Calculated properties

1. VAu2 (Cmcm), (010)-plane biaxial strain: +1.2%: MACE-MPA-0 (machine-learned potential) V/N 17.0 Å3/atom [measured: unstrained VAu2 (Cmcm): volume 15.93 Å³/atom (diffraction)]
2. Ag5Al2 (I4/mmm), at 5 GPa: r2SCAN V/N 15.8 Å3/atom
3. L21 MnFe2Si: MACE-MPA-0 (machine-learned potential) V/N 10.9 Å3/atom [measured: volume 10.92 Å³/atom (diffraction)]
4. Ba2Bi2O5 (P21/c), pressurized to 1.5 GPa: PBEsol V/N 17.8 Å3/atom
5. RbBaCl3 (R-3): r2SCAN V/N 39.5 Å3/atom
6. ZrS2 (Fd-3m): MACE-MPA-0 (machine-learned potential) V/N 24.3 Å3/atom
7. NiCuAl (Imma): LDA V/N 11.9 Å3/atom
8. C2H2N2S (Pnma): r2SCAN+D3(BJ) V/N 14.0 Å3/atom